optB88-vdW run on ZrTaTi₂Si₄ [Cmmm] finished: volume = 16.2 Å³/atom
PBEsol run on RuFe₃Si₄ [R3] finished: volume = 11.3 Å³/atom
SevenNet-l3i5 (machine-learned potential) run on LiScS₂ [P3m1] finished: volume = 23.5 Å³/atom
vdW-DF-cx run on SnPtS₄ [P2/m] finished: volume = 20.1 Å³/atom
r²SCAN+rVV10 run on lonsdaleite (C) [P63/mmc] finished: volume = 5.7 Å³/atom [observed: volume = 5.56 Å³/atom (diffraction)]
r2SCAN run on PtPdSi [F4̄3m] finished: volume = 15.4 Å³/atom
GFN1-xTB (tight binding) run on InAl₂P₃ [Cmc2₁], ε_biax = -1.5% in the (001) plane finished: volume = 22.5 Å³/atom
PET-MAD-S 1.6 (machine-learned potential) run on HfMo₂N₃ [C2/m] finished: volume = 10.7 Å³/atom
GFN1-xTB (tight binding) run on R8 Ge [R-3], at 2.5 GPa finished: volume = 21.6 Å³/atom [observed: Ge (Fd-3m) at ambient pressure: volume = 22.64 Å³/atom (298 K, diffraction)]
PET-OMat-S (machine-learned potential) run on La₃Au [P6₃/mmc] finished: volume = 30.4 Å³/atom
PBE run on PbCaTi₂O₆ [P4/mmm] finished: volume = 12.1 Å³/atom
PET-OMAD-S (machine-learned potential) run on Ba2ZrSnO6 [Fm-3m], -0.75% uniaxial strain along [111] finished: volume = 14.3 Å³/atom
MACE-MPA-0 (machine-learned potential) run on ordered AlP₀.₂₅As₀.₇₅ [Amm2], ε_biax = -1.6% in the (001) plane finished: volume = 22.4 Å³/atom
rev-vdW-DF2 run on ordered Ge₂.₅Si₀.₅N₄ [I4̄] finished: volume = 11.4 Å³/atom
LDA run on GaB5As6 [Pmm2] finished: volume = 14.5 Å³/atom
optB88-vdW run on ordered Hf₀.₅Ti₀.₅S₂ [P3̄m1], -1.2% [0001] uniaxial strain finished: volume = 20.6 Å³/atom